Relaxed structures from a DFT study of interstitial Ni in Si (Fd-3m)

They can include metastable forms and reference structures, such as a clean host or a free molecule. Learned potentials proposed many of the starting structures, and made any amorphous part.

A periodic cell (NiSi54, charge -2), relaxed in DD-RSH-CAM with forces of up to 0.14 eV/Å left:
55
Lattice="8.1665 -8.1665 0 8.1665 0 8.1665 0 -8.1665 8.1665" pbc="T T T"
Si 7.468 -6.117 1.968
Si 4.734 -3.379 2.028
Si 2.013 -0.658 2.039
Si 8.835 -10.224 3.401
Si 6.064 -7.48 3.401
Si 3.378 -4.755 3.397
Ni 8.153 -6.799 4.097
Si 7.467 -8.893 4.738
Si 4.728 -6.113 4.731
Si 10.25 -6.113 4.734
Si 2.026 -3.402 4.739
Si 7.464 -3.373 4.733
Si 4.756 -0.674 4.74
Si 8.828 -12.921 6.125
Si 6.099 -10.192 6.136
Si 11.564 -10.213 6.11
Si 3.384 -7.474 6.118
Si 6.118 -4.766 6.101
Si 8.837 -7.481 6.169
Si 4.756 -3.402 7.447
Si 7.462 -11.562 7.468
Si 10.207 -8.854 7.451
Si 4.741 -8.825 7.476
Si 2.025 -6.126 7.461
Si 7.476 -6.123 7.464
Si 12.915 -6.11 7.469
Si 10.18 -3.385 7.475
Si 7.476 -0.669 7.462
Si 8.827 -15.64 8.836
Si 11.558 -12.931 8.83
Si 8.835 -10.203 8.832
Si 14.282 -10.208 8.831
Si 6.116 -7.469 8.843
Si 11.555 -7.482 8.832
Si 8.824 -4.764 8.841
Si 6.093 -12.907 8.856
Si 3.376 -10.189 8.856
Si 10.197 -11.566 10.172
Si 7.476 -8.841 10.181
Si 12.92 -8.845 10.173
Si 4.75 -6.122 10.179
Si 10.195 -6.123 10.181
Si 7.474 -3.397 10.181
Si 11.576 -15.647 11.57
Si 8.832 -12.881 11.564
Si 14.269 -12.918 11.56
Si 6.108 -10.191 11.565
Si 11.561 -10.21 11.554
Si 8.827 -7.474 11.563
Si 12.912 -11.557 12.921
Si 10.197 -8.842 12.903
Si 7.467 -6.113 12.91
Si 14.273 -15.64 14.291
Si 11.545 -12.913 14.302
Si 8.827 -10.197 14.283

A periodic cell (NiSi54, charge +3, net moment 1 μB), relaxed in DD-RSH-CAM:
55
Lattice="8.1665 -8.1665 0 8.1665 0 8.1665 0 -8.1665 8.1665" pbc="T T T"
Si 7.472 -6.126 2.042
Si 4.761 -3.407 2.047
Si 2.041 -0.695 2.042
Si 8.86 -10.21 3.405
Si 6.124 -7.474 3.404
Si 3.405 -4.762 3.401
Si 10.239 -6.096 4.739
Si 7.519 -8.816 4.752
Si 4.757 -6.122 4.771
Si 2.046 -3.41 4.772
Si 7.468 -3.4 4.769
Si 4.768 -0.699 4.769
Si 8.85 -12.925 6.121
Si 6.184 -10.152 6.128
Si 11.562 -10.211 6.112
Si 3.409 -7.484 6.121
Si 8.879 -7.455 6.088
Si 6.122 -4.772 6.111
Si 7.482 -11.578 7.493
Si 4.756 -8.851 7.492
Si 10.231 -8.813 7.466
Si 1.983 -6.183 7.486
Si 7.521 -6.102 7.466
Si 12.937 -6.125 7.501
Si 4.758 -3.41 7.482
Si 10.21 -3.397 7.502
Si 7.454 -0.715 7.525
Si 11.527 -12.977 8.745
Si 6.12 -12.926 8.842
Si 3.409 -10.214 8.843
Si 8.83 -10.154 8.767
Si 6.181 -7.505 8.766
Si 11.564 -7.47 8.844
Si 8.865 -4.769 8.845
Si 8.814 -15.686 8.862
Si 14.26 -10.24 8.875
Si 10.102 -11.516 10.196
Si 7.486 -8.848 10.224
Si 12.928 -8.821 10.22
Si 4.816 -6.231 10.192
Si 10.213 -6.121 10.228
Si 7.514 -3.405 10.219
Ni 12.243 -12.256 10.897
Si 11.571 -15.682 11.56
Si 14.396 -12.985 11.583
Si 8.818 -12.93 11.561
Si 6.119 -10.214 11.553
Si 11.516 -10.106 11.587
Si 8.847 -7.487 11.557
Si 12.972 -11.525 13.036
Si 10.151 -8.831 13.013
Si 7.501 -6.18 13.012
Si 14.268 -15.689 14.314
Si 11.575 -12.925 14.299
Si 8.811 -10.234 14.313
